{"compound": "monoclinic SnGeS2Se2", "space_group": "Pm", "system": "uniaxially strained by +1.6% along [001]", "method": "DFT (LDA)", "remark": "without LO-TO splitting", "top optical phonon [cm⁻¹]": 328}
{"compound": "tetragonal SrCaTi2O6", "space_group": "I-42m", "system": "under +1.5% shear between [100] and [001]", "method": "MACE-MPA-0 (machine-learned potential)", "remark": "without LO-TO splitting", "top optical phonon [cm⁻¹]": 808}
{"compound": "monoclinic W3Co3SnGeSi2", "space_group": "Pm", "method": "PET-OMat-S (machine-learned potential)", "remark": "without LO-TO splitting", "top optical phonon [cm⁻¹]": 498}
{"compound": "Sb2SeTe2", "system": "two-dimensional structure", "method": "DFT (LDA)", "remark": "without LO-TO splitting", "top optical phonon [cm⁻¹]": 189}
{"compound": "cubic Ga3AlN4", "space_group": "P-43m", "system": "+2% biaxial strain parallel to (001)", "method": "DFT-PBEsol", "remark": "without LO-TO splitting", "top optical phonon [cm⁻¹]": 680}
{"compound": "tetragonal AlBAs2", "space_group": "P-4m2", "method": "DFT-PBEsol", "remark": "without LO-TO splitting", "top optical phonon [cm⁻¹]": 604}
{"compound": "monoclinic Ti2TaNb2N5", "space_group": "C2/m", "method": "SevenNet-l3i5 (machine-learned potential)", "remark": "without LO-TO splitting", "top optical phonon [cm⁻¹]": 575}
{"compound": "CuAu-ordered Ga2SbAs", "space_group": "P-4m2", "system": "+0.8% biaxial strain parallel to (110)", "method": "DFT (LDA)", "remark": "without LO-TO splitting", "top optical phonon [cm⁻¹]": 247}
{"compound": "ZnCl2", "system": "two-dimensional structure, isotropic in-plane strain of -1%", "method": "PET-MAD-S 1.6 (machine-learned potential)", "remark": "without LO-TO splitting", "top optical phonon [cm⁻¹]": 273}
{"compound": "hexagonal LiMgPt4", "space_group": "P-6", "method": "DFT-PBE", "remark": "without LO-TO splitting", "top optical phonon [cm⁻¹]": 428}
{"compound": "trigonal Sc2Ge2Te5", "space_group": "P-3m1", "system": "-1% biaxial strain parallel to (0001)", "method": "rVV10", "remark": "without LO-TO splitting", "top optical phonon [cm⁻¹]": 233}
{"compound": "orthorhombic Ba3SnTi2O9", "space_group": "Cmm2", "method": "DFT-PBEsol", "remark": "without LO-TO splitting", "top optical phonon [cm⁻¹]": 725}
{"compound": "monoclinic Ta3NiSi4", "space_group": "Pm", "method": "MACE-MPA-0 (machine-learned potential)", "remark": "without LO-TO splitting", "top optical phonon [cm⁻¹]": 442}
{"compound": "alpha-Hf", "method": "DFT-PBEsol", "remark": "without LO-TO splitting", "top optical phonon [cm⁻¹]": 105}
{"compound": "hexagonal ThAu2", "space_group": "P6/mmm", "method": "MACE-MPA-0 (machine-learned potential)", "remark": "without LO-TO splitting", "top optical phonon [cm⁻¹]": 131}
{"compound": "orthorhombic SnS", "space_group": "Pnma", "system": "+2% strain along the [001] axis, no transverse cell relaxation", "method": "DFT-PBEsol", "remark": "without LO-TO splitting", "top optical phonon [cm⁻¹]": 275}
{"compound": "tetragonal La3FeAl2O9", "space_group": "P4/mmm", "method": "PET-OMat-S (machine-learned potential)", "remark": "without LO-TO splitting", "top optical phonon [cm⁻¹]": 713}
{"compound": "rhombohedral IrCoSi4", "space_group": "R-3m", "method": "MACE-MPA-0 (machine-learned potential)", "remark": "without LO-TO splitting", "top optical phonon [cm⁻¹]": 356}
{"compound": "Mo3Si", "space_group": "Fm-3m", "system": "on the lattice of Fe3Si", "method": "PET-OMat-S (machine-learned potential)", "remark": "without LO-TO splitting", "top optical phonon [cm⁻¹]": 509}
{"compound": "rhombohedral SrAl2ZrO6", "space_group": "R32", "method": "DFT-r2SCAN", "remark": "without LO-TO splitting", "top optical phonon [cm⁻¹]": 797}
{"compound": "HT-LiCoO2", "lab value": "highest zone-centre phonon 595 cm⁻¹ (rhombohedral layered, Raman spectroscopy)", "method": "SevenNet-0 (machine-learned potential)", "remark": "without LO-TO splitting", "top optical phonon [cm⁻¹]": 503}
{"compound": "monoclinic CoNiCuAl3", "space_group": "Pm", "method": "MACE-MPA-0 (machine-learned potential)", "remark": "without LO-TO splitting", "top optical phonon [cm⁻¹]": 350}
{"compound": "orthorhombic KYCuO3", "space_group": "Imm2", "method": "SevenNet-0 (machine-learned potential)", "remark": "without LO-TO splitting", "top optical phonon [cm⁻¹]": 550}
{"compound": "monoclinic CoNi3Ge2Si2", "space_group": "Pm", "method": "SevenNet-l3i5 (machine-learned potential)", "remark": "without LO-TO splitting", "top optical phonon [cm⁻¹]": 364}
{"compound": "trigonal GeSi3", "space_group": "P3m1", "lab value": "Si0.75Ge0.25 (diamond-type random alloy, Fd-3m): highest zone-centre phonon 502 cm⁻¹ (film, 300 K, Raman scattering)", "method": "GFN1-xTB (tight binding)", "remark": "without LO-TO splitting", "top optical phonon [cm⁻¹]": 445}
{"compound": "rock salt VC", "method": "RPBE", "remark": "without LO-TO splitting", "top optical phonon [cm⁻¹]": 527}
{"compound": "rhombohedral Na2BiSbO6", "space_group": "R3", "method": "MACE-MPA-0 (machine-learned potential)", "remark": "without LO-TO splitting", "top optical phonon [cm⁻¹]": 654}
{"compound": "tetragonal NaCuTe", "space_group": "P4/nmm", "method": "DFT (LDA)", "remark": "without LO-TO splitting", "top optical phonon [cm⁻¹]": 187}
{"compound": "tetragonal GeSb2Se4", "space_group": "I-4m2", "method": "PET-OMAD-S (machine-learned potential)", "remark": "without LO-TO splitting", "top optical phonon [cm⁻¹]": 148}
{"compound": "trigonal WMoN2", "space_group": "P3m1", "method": "PET-OMat-S (machine-learned potential)", "remark": "without LO-TO splitting", "top optical phonon [cm⁻¹]": 619}
{"compound": "rhombohedral As2Te2O", "space_group": "R3m", "method": "SevenNet-l3i5+D3(BJ) (machine-learned potential)", "remark": "without LO-TO splitting", "top optical phonon [cm⁻¹]": 290}
{"compound": "tetragonal Pb2HfTiO6", "space_group": "P4mm", "method": "DFT-PBEsol", "remark": "without LO-TO splitting", "top optical phonon [cm⁻¹]": 778}